Calculated properties

[DFT (PBE)] MnNiTe2 (P-3m1): unit cell dimension a = 4.065 Å, c = 5.701 Å, density = 7.509 g/cm3, mean nearest-neighbor separation = 2.725 Å, shortest interatomic distance d_min = 2.703 Å
[DFT (PBEsol)] rhombohedral Hf2CN (#166): unit cell dimension a = 3.218 Å, c = 15.78 Å
[DFT (PBE)] LaCrSb3 (Pbcm): unit cell dimension a = 13.33 Å, b = 6.295 Å, c = 6.181 Å [measured: a = 13.264, b = 6.182, c = 6.094 Å (orthorhombic layered LaCrSb3 type, 5 K, neutron powder diffraction, on the paper's own axes)]
[DFT (PBE)] monoclinic GeSn2N4 (#6): unit cell dimension a = 8.575 Å, b = 3.342 Å, c = 8.615 Å
[DFT (PBEsol)] hexagonal Sr2PtAgAs2 (#187): unit cell dimension a = 4.337 Å, c = 8.729 Å, density = 7.335 g/cm3, mean nearest-neighbor separation = 2.764 Å, shortest interatomic distance d_min = 2.504 Å
[DFT (PBE)] cubic Pt3Bi2S2 (#199): unit cell dimension a = 8.564 Å [measured: a = 8.411 Å (diffraction)]
[DFT (PBE)] tetragonal GdLaPd2Sb4 (#99): unit cell dimension a = 4.506 Å, c = 9.858 Å, density = 8.265 g/cm3, mean nearest-neighbor separation = 2.980 Å, mean bond length at the Gd site for 12-fold coordination = 3.283 Å
[DFT (PBE)] tetragonal LaIrSi3 (#107): unit cell dimension a = 4.298 Å, c = 9.895 Å, density = 7.545 g/cm3, mean nearest-neighbor separation = 2.550 Å, shortest interatomic distance d_min = 2.393 Å [measured: a = 4.278, c = 9.831 Å (BaNiSn3-type tetragonal, 300 K, powder neutron diffraction)]
[DFT (PBE)] TiPdAlAs (Pmn21): unit cell dimension a = 3.588 Å, b = 5.824 Å, c = 6.543 Å, density = 6.223 g/cm3, mean nearest-neighbor separation = 2.550 Å, shortest interatomic distance d_min = 2.540 Å
[DFT (PBEsol)] rhombohedral MgCdSnSiO6 (#146), point defect Sb_Mg, 1 in every 4 substituted: unit cell dimension a = 5.184 Å, c = 14.41 Å, mean dopant-site bond length (CN = 6) = 2.298 Å, relative variation of the volume per atom = 5.202 %
[DFT (PBE)] spinel cadmium aluminum oxide: unit cell dimension a = 8.475 Å
[r2SCAN meta-GGA] orthorhombic Al6As4SbP (#21): unit cell dimension a = 5.729 Å, b = 17.15 Å, c = 5.728 Å
[DFT (PBEsol)] Ag6InGa (P4/mmm): unit cell dimension a = 4.140 Å, c = 7.888 Å, density = 10.21 g/cm3, mean nearest-neighbor separation = 2.837 Å, mean bond length at the Ga site for 12-fold coordination = 2.852 Å
[DFT (PBEsol)] orthorhombic Pt2GeSi (#31): unit cell dimension a = 3.626 Å, b = 5.707 Å, c = 6.015 Å, density = 13.10 g/cm3, mean nearest-neighbor separation = 2.461 Å, shortest interatomic distance d_min = 2.424 Å
[DFT (PBEsol)] D03 Fe3Ni: unit cell dimension a = 5.620 Å
[DFT (PBE)] hexagonal tantalum diboride, biaxially strained by +0.75% in the (0001) plane: unit cell dimension a = 3.121 Å, c = 3.313 Å [measured: unstrained TaB2 (C32, P6/mmm): a = 3.09, c = 3.24 Å]
[DFT (PBEsol)] HfZrP2Cl2, 2D sheet: unit cell dimension a = 3.688 Å, b = 6.547 Å, mean nearest-neighbor separation = 2.546 Å, z_max − z_min of the atomic positions = 2.958 Å, mean bond length at the Cl site for 3-fold coordination = 2.700 Å
[DFT (PBEsol)] cubic barium zirconium oxide, point defect N_O, 8.33% N substitution: unit cell dimension a = 4.197 Å, mean dopant-site bond length (CN = 2) = 2.124 Å, relative variation of the volume per atom = 0.835 %
[DFT (PBE)] orthorhombic nickel trialuminide (#62): unit cell dimension a = 6.595 Å, b = 7.410 Å, c = 4.822 Å [measured: a = 6.61 Å (ε, oP16, on the paper's own axes)]
[r2SCAN meta-GGA] rhombohedral CdMg4SeTe4 (#166), point defect As_Te (next to 3 Cd and 3 Mg), 1 in every 12 substituted: unit cell dimension a = 4.122 Å, c = 51.22 Å, mean dopant-site bond length (CN = 6) = 2.768 Å, relative variation of the volume per atom = -1.633 %
[DFT (PBE)] monoclinic In3GaPAs3 (#6): unit cell dimension a = 6.992 Å, b = 4.243 Å, c = 7.367 Å
[r2SCAN meta-GGA] monoclinic InAl2N3 (#8), point defect O_N (site 2 of 6), 1 in every 18 substituted: unit cell dimension a = 12.07 Å, b = 3.224 Å, c = 7.726 Å, mean dopant-site bond length (CN = 4) = 2.011 Å, relative variation of the volume per atom = 0.311 %
[DFT (PBEsol)] tetragonal TiMoPd2Si4 (#123), point defect Li_Pd (next to 2 Pd, 8 Si and 4 Ti), 1 in every 8 substituted: unit cell dimension a = 4.104 Å, c = 6.549 Å, mean dopant-site bond length (CN = 14) = 2.813 Å, relative variation of the volume per atom = -0.066 %
[r²SCAN+D3(BJ)] ZrTiS2Se2 (Pm), As substituting for S (next to 1 Ti and 2 Zr), 1 in 8: unit cell dimension a = 5.861 Å, b = 3.608 Å, c = 6.257 Å, mean dopant-site bond length (CN = 3) = 2.605 Å, relative variation of the volume per atom = -0.965 %
[DFT (PBE)] CrN (I4/mmm), O substituting for N, 1 in 16: unit cell dimension a = 2.937 Å, c = 4.124 Å, mean dopant-site bond length (CN = 6) = 2.137 Å, relative variation of the volume per atom = 0.610 %
[r2SCAN meta-GGA] monoclinic NaOH (P21/m): unit cell dimension a = 3.380 Å, b = 3.372 Å
[DFT-LDA] tetragonal Pd2Cu3 (#123): unit cell dimension a = 2.939 Å, c = 14.24 Å
[DFT (PBE)] hcp Co (P63/mmc): unit cell dimension a = 2.497 Å, c = 4.035 Å, density = 8.986 g/cm3, mean nearest-neighbor separation = 2.479 Å, shortest interatomic distance d_min = 2.479 Å [measured: a = 2.51, c = 4.09 Å, density 8.9 g/cm³ (hexagonal, 298 K)]
[r2SCAN meta-GGA] tetragonal YBiO4 (#141), point defect Pb_Y, 1 in every 4 substituted: unit cell dimension a = 7.282 Å, c = 7.070 Å, mean dopant-site bond length (CN = 8) = 2.384 Å, relative variation of the volume per atom = 0.227 %
[DFT (PBEsol)] triclinic Zr2TaWC4 (#2): unit cell dimension a = 3.187 Å, b = 5.519 Å, c = 5.552 Å, density = 10.73 g/cm3, mean nearest-neighbor separation = 2.229 Å, mean bond length at the Ta site for 6-fold coordination = 2.220 Å
[DFT (PBEsol)] monoclinic HfZrTiN3 (#5), point defect O_N (site 2 of 3), 1 in every 15 substituted: unit cell dimension a = 5.427 Å, b = 9.423 Å, c = 3.138 Å, mean dopant-site bond length (CN = 6) = 2.310 Å, relative variation of the volume per atom = 0.188 %
[DFT (PBE)] AlN (Fm-3m), Ga substituting for Al, 1 in 27: unit cell dimension a = 4.077 Å, mean dopant-site bond length (CN = 6) = 2.077 Å, relative variation of the volume per atom = 0.605 %